First-principles data

With DFT (PBEsol), we obtain for triclinic MgCdMn₄S₂Se₄ (space group P1, #1) (remark: not the ground state) an atomic volume of 24 Å³/atom. With hybrid DFT (HSE06), we obtain for Al6PAs5 (space group R3) an atomic volume of 22 Å³/atom. Calculations on monoclinic ordered BeCl₁.₅I₀.₅ (space group Cm, #8) with rev-vdW-DF2 yield an atomic volume of 26 Å³/atom. With DFT (r2SCAN), we obtain for Ca3LaSe4 (space group Cmmm) (-1.5% uniaxial strain along [010]) an atomic volume of 26 Å³/atom. Calculations on monoclinic Rb₃KBe₂Pb₂ (space group Pm, #6) with PET-OMAD-S (machine-learned potential) yield an atomic volume of 36 Å³/atom. With PET-OMAD-S (machine-learned potential), we obtain for ZrGeO4 (space group P4/nbm) (+1% biaxial strain in the (001) plane) an atomic volume of 10 Å³/atom. Experiment gives unstrained ZrGeO4 (I41/a) a volume of 10.41 Å³/atom (diffraction). Calculations on hexagonal MgAl₂B₆ (space group P6/mmm, #191) with hybrid DFT (HSE06) yield an atomic volume of 9 Å³/atom. With DFT (PBEsol), we obtain for orthorhombic Ba₂IrCuCd₄ (space group Amm2, #38) an atomic volume of 25 Å³/atom. With hybrid DFT (HSE06), we obtain for monoclinic SrAg₂S₂ (space group C2/c, #15) an atomic volume of 24 Å³/atom. Calculations on cubic MoPt₃ (space group Pm3̄m, #221) (biaxially strained by +1.5% in the (001) plane) with hybrid DFT (HSE06) yield an atomic volume of 15 Å³/atom. Calculations on Rb2BaPtO4 (space group I-4m2) with DFT (PBEsol) yield an atomic volume of 18 Å³/atom. With Tersoff (force field), we obtain for C3Si (space group Pmma) (remark: doubtful: it relaxed to a cell whose proportions differ from the given one's by over 8%) an atomic volume of 9 Å³/atom. Calculations on La2Ni4AlSi3 (space group P-4m2) with BEEF-vdW yield an atomic volume of 17 Å³/atom. With PET-OMat-S (machine-learned potential), we obtain for orthorhombic YMnFeSi₂ (space group F222, #22) (ordered I4̄m2 structure) an atomic volume of 15 Å³/atom. Calculations on orthorhombic ZrNiSi₃ (space group Cmmm, #65) (under an applied pressure of 3 GPa) with hybrid DFT (HSE06) yield an atomic volume of 15 Å³/atom. Calculations on cubic CaCd (space group Fd3̄m, #227) with DFT (PBEsol) yield an atomic volume of 24 Å³/atom.